Computed values

Calculations on Ag2Se [Pn-3m] with MACE-MPA-0 (machine-learned potential) yield a volume per atom of 31 Å^3/atom. Experimentally, Ag2Se (P212121) has a volume of 19.80 Å³/atom (diffraction).
With PET-MAD-S 1.6 (machine-learned potential), we obtain for HfTi2TaSi8 [Pm] (at 8 GPa) a volume per atom of 14 Å^3/atom.
With PBE0@PBE, we obtain for wurtzite CdTe [#186] a calculated direct gap E_g,dir of 2.203 eV. Measurements on CdTe (P63mc) find a band gap of 1.47 eV (film, UV-Vis absorption).
With PBE+U, we obtain for LiNiGe2O6 [C222] a volume per atom of 16 Å^3/atom.